Simulation summary

Q: What does r2SCAN meta-GGA give for cubic cesium rubidium zirconium chloride (CsRbZrCl6) [F-43m]?
A: The density is 3.111 g/cm³, the mean distance to the nearest neighbour is 2.741 Å, the lattice constant a is 10.37 Å, the mean distance from Rb to its 12 nearest neighbours is 3.668 Å and the mean distance from Cs to its 12 nearest neighbours is 3.668 Å.

Task: estimate the PBE+D3(BJ) result for rhombohedral arsenic triiodide [R-3] (remark: doubtful).
Answer: density 5.213 g/cm³ and lattice constant c 20.02 Å
In experiments on it, the density is 4.63 g/cm³ (rhombohedral) and a = 7.208, c = 21.415 Å (rhombohedral molecular, 300 K, hexagonal setting, synchrotron powder XRD).

Q: What does DFT (PBE) give for ScAl2GaO6 [R3]?
A: The density is 4.452 g/cm³, the mean distance to the nearest neighbour is 1.928 Å, the lattice constant a is 5.032 Å, the lattice constant c is 13.50 Å, the mean distance from Al to its 6 nearest neighbours is 1.955 Å and the mean distance from Sc to its 6 nearest neighbours is 2.120 Å.

Q: What does DFT (PBEsol) give for tetragonal ordered ZnSe0.375S0.125Te0.5 [I-4m2]?
A: The density is 5.477 g/cm³, the mean distance to the nearest neighbour is 2.470 Å, the lattice constant a is 8.247 Å, the lattice constant c is 11.61 Å, the mean distance from Se to its 4 nearest neighbours is 2.473 Å and the mean distance from S to its 4 nearest neighbours is 2.387 Å.